CsRbCd2Br6 in Fm-3m was studied in PET-OMat-S (machine-learned potential), where its heat of formation equals -1.4 eV atom⁻¹. Within DFT-LDA, Ba2ZrTiO6 in P4/mmm (remark: doubtful: it includes the strain energy of another functional's geometry) is found to have a heat of formation of -3.6 eV atom⁻¹. Within PBE+D3(BJ), an isolated sheet of kawazulite (Bi2Te2Se) (1L) is found to have a heat of formation of -0.2 eV atom⁻¹. Within WC, rutile HfO2 in P42/mnm (remark: doubtful: it includes the strain energy of another functional's geometry) is found to have a heat of formation of -3.5 eV atom⁻¹. When HfO2 (P21/c) is measured, the formation enthalpy is -1145 kJ/mol (298 K, Barin thermochemical tables). Within GGA-PBEsol, MgZnCd2O4 in Amm2 is found to have a heat of formation of -1.5 eV atom⁻¹. MnP-type PdGe in Pnma was studied in GGA-PBE (remark: doubtful: it includes the strain energy of another functional's geometry), where its heat of formation equals -0.4 eV atom⁻¹. Within PET-OMat-S (machine-learned potential), ordered AlAs0.5Sb0.5 in R3m is found to have a heat of formation of -0.3 eV atom⁻¹. La4Zr3O12 in R-3 was studied in r²SCAN, where its heat of formation equals -3.8 eV atom⁻¹. rutile (titania) was studied in GGA-PBEsol, where its heat of formation equals -3.1 eV atom⁻¹. When TiO2 (P42/mnm) is measured, the formation enthalpy is -944 kJ/mol (rutile, 298.15 K). 2H-WSSe was studied in PET-OMAD-S (machine-learned potential) (remark: doubtful: it includes the strain energy of another functional's geometry), where its heat of formation equals -0.7 eV atom⁻¹. InGa2AlP3Sb in Pm was studied in MACE-MPA-0+D3(BJ) (machine-learned potential), where its heat of formation equals -0.3 eV atom⁻¹. delta-tungsten mononitride was studied in GGA-PBEsol, where its heat of formation equals -0.3 eV atom⁻¹. In the lab, it shows a formation enthalpy of -24.5 kJ/mol (δ, WC-type, 298 K).